Computed values

Compound & Space group & Case & experiment & Theory & Calculated band gap [eV] \\
\hline
Zn4SSePo2 & I-42m & - & - & HSE06 & 1.0 \\
NiSi & Pmmn & +2.25% shear strain between [001] and [010] & unstrained NiSi (Pnma): band gap = 0 eV (a metal, no gap) & optPBE-vdW & 0.0 \\